DFT results

We ran PBEsol on MoTaW$_2$ (space group P4mm) and found that its electron-phonon resistivity at 300 K is 4.0 μΩ-cm. We ran PBEsol on ZnPt (space group P$\bar{6}$m2) and found that its electron-phonon resistivity at 300 K is 5.7 μΩ-cm. We ran PBEsol on purple gold (AuAl$_2$) (ε$_{biax}$ = +1% in the (001) plane) and found that its electron-phonon resistivity at 300 K is 5.9 μΩ-cm. In the lab, unstrained AuAl2 (Fm-3m) shows a resistivity of 8 μΩ cm (295 K, quoted from Jan et al.). We ran PBEsol on ZrAu2 (space group I4/mmm) and found that its electron-phonon resistivity at 300 K is 58.1 μΩ-cm. We ran PBEsol on CuAl2-type Ta$_2$Ni (space group I4/mcm) and found that its electron-phonon resistivity at 300 K is 46.1 μΩ-cm. We ran PBEsol on TaMoN2 (space group Imm2) and found that its electron-phonon resistivity at 300 K is 21.0 μΩ-cm. We ran PBEsol on B2 CoAl (space group Pm-3m) (+1.5% uniaxial strain along [110]) and found that its electron-phonon resistivity at 300 K is 4.0 μΩ-cm. Experimentally, unstrained CoAl (Pm-3m) has a resistivity of 16.6 μΩ cm. When Hf2Pd (space group I4/mmm) (-1% biaxial strain in the (001) plane) is calculated with PBEsol, the electron-phonon resistivity at 300 K is 16.6 μΩ-cm. We ran PBEsol on tetragonal TiH$_2$ (remark: doubtful) and found that its electron-phonon resistivity at 300 K is 23.9 μΩ-cm. In experiments on TiH2 (Fm-3m), the resistivity is 71 μΩ cm (polycrystal, 298 K, AC impedance at 10 Hz). We ran PBEsol on PtCu$_3$ (space group Pm$\bar{3}$m) (at a pressure of 3 GPa) (remark: doubtful) and found that its electron-phonon resistivity at 300 K is 3.3 μΩ-cm. In experiments on PtCu3 (Pm-3m) at ambient pressure, the resistivity is 2.7 μΩ cm (298 K, ordered, phonon part only). We ran r2SCAN on fluorite-type LaH2 (space group Fm-3m) and found that its electron-phonon resistivity at 300 K is 21.7 μΩ-cm. When LaH2 (Fm-3m) is measured, the resistivity is 30 μΩ cm (295 K). When body-centered cubic V is calculated with PBEsol, the electron-phonon resistivity at 300 K is 25.5 μΩ-cm. As measured, it has a resistivity of 19.9 μΩ cm (295 K, ideal, residual resistivity subtracted). We ran PBEsol on NiAs-type PtSn (space group P63/mmc) (-1.2% biaxial strain in the (0001) plane) and found that its electron-phonon resistivity at 300 K is 7.6 μΩ-cm. We ran r2SCAN on WVC2 (space group P-6m2) and found that its electron-phonon resistivity at 300 K is 67.7 μΩ-cm. When ZrHfC (space group R3m) is calculated with PBEsol, the electron-phonon resistivity at 300 K is 22.3 μΩ-cm. We ran PBEsol on β-MoB and found that its electron-phonon resistivity at 300 K is 12.6 μΩ-cm. Measurements on MoB (Cmcm) find a resistivity of 25 μΩ cm (β, rhombic).